PBE run on α-Sn (space group Fd3̄m) finished: average volume per atom = 36.6 Å³/atom [lab value: volume = 34.19 Å³/atom (diffraction)]
PBE0 run on Al1 Ga1 O3 (space group R3̄) finished: calculated energy band gap = 6.52 eV [lab value: Al1 Ga1 O3 (alloy, R-3c): band gap = 6.45 eV (film, XPS energy-loss onset)]
PBEsol run on Pd4GeSi3 (space group R3) finished: average volume per atom = 14.4 Å³/atom
LDA run on Au1 Ni3 (space group Imm2), (010) plane strained biaxially by +1.5% finished: electronic DOS in a window of about ±0.2 eV centered on the Fermi energy = 1.802 states/eV per atom, mean magnitude of the group velocity on the Fermi surface = 1.633 10⁵ m/s, near-EF spin polarization = -76.28 %, largest local spin magnetic moment μ_spin = 0.536 μB
LDA run on cubic BAs (space group F-43m), +3.38% shear strain between [110] and [001] finished: direction-averaged hole mass mh (harmonic mean) = 0.246 m0, strain energy Es = 7.378 meV atom⁻¹, shearing stress (τ) = 5.218 GPa
LDA run on rock-salt TaC (space group Fm-3m) finished: electronic DOS in a window of about ±0.2 eV centered on the Fermi energy = 0.308 states/eV per atom, mean magnitude of the group velocity on the Fermi surface = 9.687 10⁵ m/s
PBEsol run on Fe1 Ni1 O6 Sr2 (space group Fm3̄m) finished: electronic DOS in a window of about ±0.2 eV centered on the Fermi energy = 0.409 states/eV per atom, near-EF spin polarization = -52.63 %, largest local spin magnetic moment μ_spin = 2.492 μB
PBE run on Ag2 Hg1 O2 (space group I4/mmm), using the K₂HgO₂ cell parameters (remark: doubtful) finished: electronic DOS in a window of about ±0.2 eV centered on the Fermi energy = 0.207 states/eV per atom
PBEsol run on Co4 Fe1 Ni3 (space group P3m1) finished: net magnetic moment μ = 1.33 μB/atom
LDA run on ordered MoS₁.₅Se₀.₅, 2D sheet, biaxial in-plane strain ε = +1% (remark: doubtful) finished: conduction band minimum below the vacuum level = 4.24 eV
MACE-MPA-0 (machine-learned potential) run on Mo1 Si1 Sn1 (space group P3₂12), (0001) plane strained biaxially by -2% (remark: without LO-TO splitting) finished: highest optical phonon frequency at Γ = 271 1/cm
PET-OMat-S (machine-learned potential) run on WReO6 (space group P4/mmm) finished: average volume per atom = 14.0 Å³/atom
PBEsol run on Ge1 Sc2 Se2 Te2 (space group Imm2) finished: average volume per atom = 25.4 Å³/atom
PBEsol run on ordered CaMg₁.₇₅Zn₀.₂₅ (space group Amm2) finished: formation energy per atom = -0.12 eV/atom
MACE-MPA-0 (machine-learned potential) run on SnHfSi2O8 (space group Pmmm) finished: lowest zone-centre optic mode frequency (negative when imaginary) = -264.4 1/cm
PET-OMat-S (machine-learned potential) run on Ti2AlC MAX phase (space group P63/mmc), at 9 GPa finished: average volume per atom = 13.2 Å³/atom
PBE run on Cs2 S3 (space group Cmc2₁) finished: me* = 0.72 m0
SCC-DFTB+LJ (tight binding) run on C, 2D sheet, biaxial in-plane strain ε = +2.4% finished: strain energy Es = 49.12 meV atom⁻¹, mean normal membrane stress (tension positive) = 11.63 N/m
PET-MAD-S 1.6 (machine-learned potential) run on Al1 Li2 Rh1 (space group F4̄3m) finished: average volume per atom = 13.2 Å³/atom [lab value: volume = 13.57 Å³/atom (diffraction)]
PBE0@PBE run on Mg1 Te1 (space group F4̄3m) finished: calculated minimum direct band gap = 4.044 eV [lab value: band gap = 3.5 eV (quoted in the Experimental column of Table 1)]
SCAN run on Cu1 Fe1 O1 S1 (space group P4/nmm) finished: electronic DOS in a window of about ±0.2 eV centered on the Fermi energy = 0.524 states/eV per atom, near-EF spin polarization = -36.36 %, largest local spin magnetic moment μ_spin = 3.836 μB
PBE+U run on F7 Li2 Ni1 V1 (space group Imma) finished: formation energy per atom = -2.91 eV/atom
SevenNet-l3i5+D3(BJ) (machine-learned potential) run on Ba1 Ge2 O7 Zr1 (space group Imma) finished: formation energy per atom = -2.30 eV/atom
LDA run on Ba4 Bi3 (space group I4̄3d), using the Sr₄Bi₃ cell parameters (remark: doubtful: the average over energy may be far from the value at the Fermi level itself, and can even change the other way) finished: electronic DOS in a window of about ±0.4 eV centered on the Fermi energy = 0.561 states/eV per atom
PET-OMat-S (machine-learned potential) run on Al3 As1 P1 Sb1 (space group Cm) finished: isotropic shear modulus μ (Hill approximation) = 35.09 GPa, Young's modulus E in the Hill approximation = 88.75 GPa
PBEsol run on ordered Hf₀.₅Ti₀.₅N (space group P6̄m2), (112̄0) plane strained biaxially by -2% (remark: doubtful) finished: mean magnitude of the group velocity on the Fermi surface = 4.378 10⁵ m/s
PBEsol run on GePb2 (space group P-3m1) finished: electronic DOS in a window of about ±0.2 eV centered on the Fermi energy = 0.233 states/eV per atom
PBE+D3(BJ)+SOC run on ordered In₀.₇₅Al₀.₂₅Sb (space group Pmm2), (100) plane strained biaxially by -1.5% finished: calculated energy band gap = 0.17 eV
PW91 run on Pt1 Si1 (space group P2₁3) finished: electronic DOS in a window of about ±0.2 eV centered on the Fermi energy = 0.255 states/eV per atom
LDA run on Cd1 Se1 Sn1 Te1 (space group R3m), using the SnZnSeTe cell parameters finished: electronic DOS in a window of about ±0.2 eV centered on the Fermi energy = 0.109 states/eV per atom
LDA run on zincblende GaSb (space group F4̄3m), using the AlSb cell parameters finished: bulk modulus K = 50 GPa [lab value: unstrained GaSb (F-43m): bulk modulus = 57 GPa]
HSE06@PBE run on S3 Se1 Te2 Zn6 (space group P3m1) finished: calculated minimum direct band gap = 0.945 eV